According to PBEsol, HfWTi2O8 (space group Pmmm) (+1.6% equibiaxial strain in (001)) (remark: doubtful) has a net magnetic moment μ of 0.08 Bohr magnetons per atom.
According to PET-OMAD-S (machine-learned potential), Y2TaNbO8 (space group P2) (at 8 GPa) has a cell volume per atom of 11.5 A^3/atom.
At the PET-MAD-S 1.6 (machine-learned potential) level, Ru2NiAl3 (space group Pmmm) (uniaxial strain ∥ [100]: +2.25%) shows a ΔE vs. the undeformed cell of 4.468 meV per atom and a uniaxial stress (tension positive) of 4.942 GPa.
At the PBEsol level, CLYC (Cs2LiYCl6) (uniaxial strain ∥ [110]: +1%) shows a ΔE vs. the undeformed cell of 0.269 meV per atom and a uniaxial stress (tension positive) of 0.306 GPa.
At the MACE-MPA-0+D3(BJ) (machine-learned potential) level, monoclinic NiP2 (space group C2/c) (-1.6% biaxial strain in the (100) plane) shows a ΔE vs. the undeformed cell of 10.29 meV per atom and an average in-plane normal stress (+ tensile, − compressive) of -7.439 GPa.
At the MACE-MPA-0 (machine-learned potential) level, NaCl-type CdS (+3% equibiaxial strain in (001)) shows a lowest Γ-point phonon frequency excluding acoustic modes (imaginary reported as negative) of 26.21 cm⁻¹.
According to PBEsol, cubic BAs (space group F-43m) has a calculated energy band gap of 1.08 eV. As measured, it has a band gap of 1.82 eV (cubic (zinc blende), single crystal, 300 K, UV-visible absorption).
According to r2SCAN, PdSn (space group Pnma) (-1% equibiaxial strain in (100)) has a lattice parameter along the a axis of 6.236 angstrom, a b-axis length of 3.879 angstrom, a c-axis length of 6.410 angstrom, a density of 9.645 g/cm3, a ⟨dNN⟩ of 2.669 angstrom and a minimum distance from Pd to its nearest neighbors of 2.669 angstrom. In the lab, PdSn (Pnma) shows a = 6.13, b = 3.87, c = 6.32 Å (diffraction, on the paper's own axes).
According to PBEsol, ordered Sn0.6Si0.4 (space group Cm) (-1% equibiaxial strain in (001)) has a cell volume per atom of 27.9 A^3/atom.
According to PBEsol, wurtzite AlN (space group P63mc) (on the lattice of GaN) has a Hill-averaged shear modulus GH of 115.7 GPa, a Young's modulus E in the Hill approximation of 273.9 GPa, a C11 of 319.3 GPa, a C12 of 80.11 GPa and a C13 of 48.60 GPa. Measurements on unstrained AlN (P63mc) find a shear modulus of 127 GPa (ceramic, hot pressed, 1% porosity), a Young's modulus of 310 GPa (ceramic, 99.8% pure), a C11 of 410.5 GPa (single crystal, ultrasonic pulse-echo) and a C13 of 98.9 GPa (single crystal, ultrasonic pulse-echo). Measurements on unstrained AlN (wurtzite, P63mc) find a C12 of 140 GPa (300 K).
According to PBE0, Cu2CoSnS4 (space group Fmm2) (+3% uniaxial strain along [010]) has a net magnetic moment μ of 0.00 Bohr magnetons per atom.
At the PBEsol level, MgLu2TiO6 (space group P4/mmm) shows a density of 7.831 g/cm3, a ⟨dNN⟩ of 2.014 angstrom, a lattice parameter along the a axis of 3.775 angstrom, a c-axis length of 7.710 angstrom and an average of the 12 shortest interatomic distances from the Lu site of 2.699 angstrom.
According to PBE+D3(BJ), WSSe (space group P-6m2) has a lattice parameter along the a axis of 3.214 angstrom, a c-axis length of 12.47 angstrom, a density of 8.780 g/cm3 and a ⟨dNN⟩ of 2.473 angstrom.
At the PBEsol level, Li3NbS4 (space group P-43m) (in the unit cell of Li3CrS4) shows a ⟨dNN⟩ of 2.337 angstrom and an average of the 4 shortest interatomic distances from the Nb site of 2.265 angstrom.
According to PET-OMat-S (machine-learned potential), VAu7 (space group Fm-3m) has a lowest Γ-point phonon frequency excluding acoustic modes (imaginary reported as negative) of 43.91 cm⁻¹.
At the SevenNet-l3i5+D3(BJ) (machine-learned potential) level, ordered Mg0.5Zn0.5O (space group P-4m2) (-3% equibiaxial strain in (001)) shows a cell volume per atom of 11.8 A^3/atom.